SevenNet-l3i5 (machine-learned potential) predicts that ordered Na0.5Li0.5Te (P3m1) (remark: without LO-TO splitting) has an ω_max(Γ) of 223 cm⁻¹. GGA-PBEsol predicts that SrSi2 (R-3m) (remark: without LO-TO splitting) has an ω_max(Γ) of 402 cm⁻¹. SevenNet-l3i5 (machine-learned potential) gives Sr5Cd4Al (P4/mmm) (remark: without LO-TO splitting) an ω_max(Γ) of 130 cm⁻¹. LDA gives B2NAs (P-4m2) (+1% biaxial strain in the (110) plane) (remark: doubtful: differences from other cells or methods may come from unequal k-meshes, smearings or other settings; without LO-TO splitting) an ω_max(Γ) of 843 cm⁻¹. PET-OMat-S (machine-learned potential) predicts that CoHfF6 (Fm-3m) (remark: without LO-TO splitting) has an ω_max(Γ) of 655 cm⁻¹. SevenNet-l3i5 (machine-learned potential) predicts that CuGa5Se8 (F-43m) (on the lattice of CuAl5Se8) (remark: without LO-TO splitting) has an ω_max(Γ) of 253 cm⁻¹. r²SCAN gives ordered Ga0.5Al0.5P (R3m) (remark: without LO-TO splitting) an ω_max(Γ) of 443 cm⁻¹. Experimentally, unstrained GaSe (hexagonal layered (beta), P63/mmc) has a highest zone-centre phonon of 306.4 cm⁻¹ (single crystal, Raman scattering). PET-MAD-S 1.6+D3(BJ) (machine-learned potential) gives beta-gallium selenide (P63/mmc) (+2.4% biaxial strain in the (0001) plane, other dimensions held) (remark: without LO-TO splitting) an ω_max(Γ) of 294 cm⁻¹. SevenNet-l3i5 (machine-learned potential) gives Cu3Si4O12 (Im-3) (remark: without LO-TO splitting) an ω_max(Γ) of 780 cm⁻¹. LDA gives In2GaP3 (Imm2) (remark: without LO-TO splitting) an ω_max(Γ) of 372 cm⁻¹. CHGNet 0.3.0+D3(BJ) (machine-learned potential) gives CsKMnF4 (I4mm) (remark: without LO-TO splitting) an ω_max(Γ) of 342 cm⁻¹. MACE-MPA-0 (machine-learned potential) predicts that Sn2HfRuO6 (I4/m) (remark: without LO-TO splitting) has an ω_max(Γ) of 736 cm⁻¹. rev-vdW-DF2 predicts that ordered CdSe0.75S0.25 (P-43m) (remark: without LO-TO splitting) has an ω_max(Γ) of 246 cm⁻¹. PW91 predicts that NiAs-type nickel(II) telluride (+0.5% biaxial strain in the (0001) plane) (remark: without LO-TO splitting) has an ω_max(Γ) of 164 cm⁻¹. MACE-MPA-0 (machine-learned potential) predicts that Ga3PAs2 (Cm) (+1% uniaxial strain along [010]) (remark: without LO-TO splitting) has an ω_max(Γ) of 331 cm⁻¹. GGA-PBE gives magnesium germanium nitride (R-3m) (remark: without LO-TO splitting) an ω_max(Γ) of 652 cm⁻¹.